Simulation summary

r2SCAN+rVV10 gives Rh2SnTe [P21/m] a bulk modulus of 142 GPa.
r2SCAN predicts that MnRhTe4 [P21/m, #11] (remark: the magnetic order is undecided) has a largest local moment of 3.86 μ_B, a μ_0M of 0.26 T, a magnitude of the spin polarization at the Fermi level of 6 % and a magnetic energy difference ΔE = E_other − E_FM (lowest-energy other order) of -1 meV per magnetic atom.
r2SCAN predicts that the (0 0 1) surface of CsNiRhGe2 [I-4m2, #119] (slab: large) has a H adsorption energy (r2SCAN) of 0.13 eV, a *CO adsorption energy ΔE from r2SCAN of -0.35 eV and a difference in adsorption energy (H minus CO) at the r2SCAN level of 0.48 eV.
a search for surface states (r2SCAN+rVV10) predicts that MgZnBe2Te4 [C2221, #20] (remark: may differ on a face or cut of like energy) has a calculated energy depth to which empty surface states extend into the bandgap of 0.01 eV, a calculated extent of occupied surface states into the band gap of 0.00 eV and a calculated total in-gap energy width of surface states of 0.01 eV.
r2SCAN predicts that Ca9CdO10 [Cmmm] has an E_f of -3.03 eV atom⁻¹.
r2SCAN gives YPtAl2 [Cmcm, #63] an E_f of -1.08 eV atom⁻¹.
r2SCAN predicts that GaTaN2 [R3m, #160] has a calculated density of 10.47 g/cm³, a decomposition energy ΔE_d (compound minus competing phases) of 329 meV/atom and a crystal binding energy relative to isolated atoms of 5.77 eV atom⁻¹.
r2SCAN+rVV10 gives the (1 1 0) surface of ordered SbTe0.5Se2.5 [Cmcm, #63] a specific surface energy of 0.14 J/m^2.
HSE06 predicts that Cd2BeTe3 [Cmc21, #36] (carriers: electrons) has a smallest vertical energy difference, up to 5 eV, between the electron band and the next band near the conduction band edge in HSE06 of 0.09 eV.
r2SCAN gives Sr3AlP3 [P63/m, #176] a calculated minimum direct band gap of 1.63 eV.
r2SCAN+rVV10 predicts that OsInGa [Fdd2, #43] has a magnetization M of 0.00 μB per atom.
r2SCAN+D4 predicts that the (11-29) surface of Sc2TaS6 [R-3] has a work function of 6.37 eV.
PBE0 predicts that Ba8RuTa15O48 [P312] has an E_f of -3.04 eV atom⁻¹.
HSE06 gives Zn18NiS18 [P3m1] a cell volume per atom of 19.6 A^3/atom.
r2SCAN+D4 predicts that Bi2CdO4 [C2/m, #12] has an E_f of -1.31 eV atom⁻¹.
r2SCAN gives BeCoRhO4 [P4122, #91] a calculated density of 6.32 g/cm³, a decomposition energy ΔE_d (compound minus competing phases) of 108 meV/atom and a crystal binding energy relative to isolated atoms of 5.17 eV atom⁻¹.
r2SCAN predicts that TlGaSe2 [I4/mcm, #140] has a calculated density of 6.77 g/cm³, a crystal binding energy relative to isolated atoms of 2.63 eV atom⁻¹ and a DOS at the Fermi level of 0.035 per eV per atom. Experiment gives it a density of 6.72 g/cm³ (TlSe type, high-pressure form II, directly measured density).
r2SCAN gives Hf3ZrSi2 [Cmmm] a bulk modulus of 143 GPa.
r2SCAN+rVV10 predicts that 3R-MoTe2 [R3m, #160] has a cell volume per atom of 25.8 A^3/atom. In the lab, MoTe2 (P63/mmc) shows a volume of 24.96 Å³/atom (diffraction).
r2SCAN predicts that the (210) surface of TaWB2 [P21/m] (remark: on (210), with the saddle 0.22 eV below the gas) has a r²SCAN barrier height E_b for dissociative chemisorption of gaseous NH3 of 0.00 eV.
r2SCAN+rVV10 predicts that MoGaAl [Cmcm, #63] has an E_f of -0.25 eV atom⁻¹.
r2SCAN predicts that the (102) surface of BaCuSF [P4/nmm] has a specific surface energy of 0.47 J/m^2.
r2SCAN predicts that Ag4Hg4V3O12(AsO4) [Cmc21, #36] has a shear modulus of elasticity of 14 GPa and a Young modulus of 39 GPa.
r2SCAN predicts that the (101) surface of Zr4BN [P4122] has a specific surface energy of 2.12 J/m^2.